First-principles data

| Crystal | Symmetry | System | Method | Remark | Result | lab value |
|---|---|---|---|---|---|---|
| PbSnPt₁₀ | Pmmm | - | LDA | doubtful: it includes the strain energy of another functional's geometry | formation energy -0.08 eV per atom | - |
| SnCd₂Se₃S | Cc | - | HSE06 | - | calculated band gap 0.61 eV | - |
| In₂Ag₂Au₇ | Immm | - | PBEsol | - | density of states within about 0.4 eV of the Fermi level 0.306 states/eV per atom | - |
| Re₂Lu₂C₃ | C2/m | - | PBEsol | - | formation energy -0.31 eV per atom | - |
| BiZr₂As | R-3m | - | PBEsol | - | formation energy -0.80 eV per atom | - |
| NiCo₃ | P-6m2 | (0001) plane strained biaxially by +1%, remaining dimensions unchanged | PBEsol+SOC | - | calculated band gap 0.00 eV | - |
| Cu₅Au₄Co | P3m1 | - | PBEsol | - | formation energy 0.14 eV per atom | - |
| InAu₂Sc₃ | P4/mmm | - | LDA | - | formation energy -0.76 eV per atom | - |
| C₂H₁₈CdN₂O₁₂S₂ | P-1 | external pressure of 1 GPa | r2SCAN+D3(BJ) | - | volume 8.6 Å³ per atom | C2H18CdN2O12S2 (P-1) at ambient pressure: volume 9.09 Å³/atom (293 K, diffraction) |
| AlCaGe | P-6m2 | - | PBEsol | without LO-TO splitting | highest zone-center phonon frequency 376 cm⁻¹ | - |
| Cu₄SrGe₃ | P4/mmm | at the lattice parameters of SrAg₄Ge₃ | HSE06 | - | calculated band gap 0.00 eV | - |
| Sn4GeTe5 | I4 | - | PET-OMAD-S (machine-learned potential) | - | lowest optical phonon at the zone centre (negative if imaginary) 28.30 cm⁻¹ | - |
| LaZn₂Si₂ | P4/mmm | - | AM05 | - | formation energy -0.45 eV per atom | - |
| ordered Ca₂AsCl₀.₅I₀.₅ | R-3m | - | BLYP | - | formation energy -1.79 eV per atom | - |
| Ga₂Rh₂La | P4/nmm | - | r2SCAN+rVV10 | - | volume 18.6 Å³ per atom | - |
| MnTa₄ | I4/m | - | LDA | - | density of states within about 0.2 eV of the Fermi level 0.867 states/eV per atom | - |
| Sc2TeS | R-3m | - | PET-OMat-S (machine-learned potential) | - | volume 21.4 Å³ per atom | - |
| InHgSb | C2/m | - | PBEsol | - | mean distance from the In site to its 6 nearest neighbours 3.062 Å | - |
| β-indium monoselenide | - | -1% (0001) biaxial strain | SevenNet-l3i5+D3(BJ) (machine-learned potential) | - | energy relative to the unstrained cell 1.556 meV/atom; mean in-plane stress, positive in tension -0.854 GPa | - |
| C₄H₁₂AuN₂O₆ | C2/c | - | r2SCAN+D3(BJ) | - | formation energy -0.60 eV per atom | - |
| Si8H19AlCl2N2 | P21 | - | HSE06+D3 | - | density 1.272 g/cm³; mean distance to the nearest neighbour 1.558 Å; lattice constant a 8.661 Å; lattice constant b 10.75 Å; lattice constant c 11.00 Å; β of the conventional cell 109.5 ° | - |
| Sn₂Pu | Cmmm | - | MS1 | doubtful: it includes the strain energy of another functional's geometry | formation energy -0.35 eV per atom | - |
| Co₈Cr | I4/mmm | under uniaxial strain of +0.8% in the [100] direction | r2SCAN | doubtful | density of states within about 0.2 eV of the Fermi level 0.795 states/eV per atom; spin polarisation near the Fermi level -41.54 %; largest spin moment on one atom 1.744 μB | - |
| Ra2SrAl2As4 | C2/m | - | PBEsol | - | volume 28.5 Å³ per atom | - |